{"formula": "Fe4Co3Pt", "sg": "Cmmm, #65", "xc": "LAK", "calculated energy band gap [eV]": 0.0}
{"formula": "tetragonal PbTiO3", "sg": "P4mm, #99", "xc": "HSEsol", "calculated energy band gap [eV]": 2.9}
{"formula": "CdZnNCl", "sg": "P3m1, #156", "xc": "r2SCAN+D3(BJ)", "calculated energy band gap [eV]": 0.0}
{"formula": "Mo2Re2ZnAl", "sg": "Cm, #8", "case": "under biaxial strain of +2.4% in the (100) plane", "xc": "DFT-PBE", "calculated energy band gap [eV]": 0.0}
{"formula": "stibnite-type Bi2S3", "case": "(001) plane strained biaxially by +2.4%, remaining dimensions unchanged", "observed": "unstrained Bi2S3 (orthorhombic, Pnma): band gap = 1.3 eV", "xc": "DFT-HSE06", "calculated energy band gap [eV]": 2.0}
{"formula": "MoSeTe", "sg": "P-6m2, #187", "xc": "HSE06@PBE", "calculated energy band gap [eV]": 1.1}
{"formula": "ZnO", "sg": "F-43m", "observed": "band gap = 3.27 eV (zinc blende)", "xc": "PBE0@PBE", "calculated energy band gap [eV]": 3.2}
{"formula": "W2SSe3", "sg": "P3m1, #156", "xc": "DFT-HSE06", "calculated energy band gap [eV]": 1.3}
{"formula": "CsCl-type RuSi", "case": "4.5 GPa", "observed": "RuSi (P213) at ambient pressure: band gap = 0.26 eV (electrical transport)", "xc": "DFT-PBEsol", "calculated energy band gap [eV]": 0.0}
{"formula": "A15 Mo3Si", "case": "under biaxial strain of -1% in the (110) plane", "observed": "unstrained Mo3Si (Pm-3n): band gap = 0 eV (a metal, no gap)", "xc": "DFT-PBEsol", "calculated energy band gap [eV]": 0.0}
{"formula": "Au4NBr", "sg": "P-43m", "xc": "GW (G0W0@LDA)", "calculated energy band gap [eV]": 1.9}
{"formula": "PbSiC2", "sg": "P3m1", "xc": "WC", "calculated energy band gap [eV]": 0.4}
{"formula": "2H-WSe2", "sg": "P6_3/mmc, #194", "observed": "band gap = 1.2 eV (layer-type)", "xc": "HSE06@PBE", "calculated energy band gap [eV]": 1.3}
{"formula": "Sn2Re2S7Se", "sg": "P3m1, #156", "case": "under biaxial strain of +2% in the (0001) plane", "xc": "PBE+D3(BJ)", "calculated energy band gap [eV]": 0.0}
{"formula": "SnGeSeTe", "sg": "Pm", "case": "+3.6% shear strain between [100] and [010]", "xc": "HSE06@PBE", "calculated energy band gap [eV]": 0.8}
{"formula": "Zn2SSe", "sg": "P3m1, #156", "xc": "PBE+D3+SOC", "calculated energy band gap [eV]": 1.4}
{"formula": "Al2InN3", "sg": "P-3m1, #164", "case": "under biaxial strain of -2% in the (0001) plane", "xc": "PBEsol+D3", "calculated energy band gap [eV]": 2.3}
{"formula": "GeSc2Se2Te2", "sg": "C2, #5", "case": "C2 ordering", "xc": "AM05", "calculated energy band gap [eV]": 0.2}
{"formula": "CoPbH3", "sg": "Cmcm, #63", "xc": "rev-vdW-DF2", "calculated energy band gap [eV]": 0.0}
{"formula": "WSeO6", "case": "two-dimensional structure", "xc": "HSEsol", "calculated energy band gap [eV]": 0.0}
{"formula": "MgCoAsCl", "sg": "P3m1, #156", "xc": "DFT-HSE06", "calculated energy band gap [eV]": 0.0}
{"formula": "Cr2Au", "sg": "I4/mmm", "case": "on the lattice of Cr2Tl", "xc": "DFT-PBE", "calculated energy band gap [eV]": 0.0}
{"formula": "Ni3Sn2Sb2", "sg": "C2/m, #12", "xc": "DFT-PBEsol", "calculated energy band gap [eV]": 0.0}
{"formula": "Hf3ZrO8", "sg": "Amm2, #38", "case": "uniaxially strained by +3% along [001], zero transverse strain", "xc": "HSE06@PBE", "calculated energy band gap [eV]": 6.4}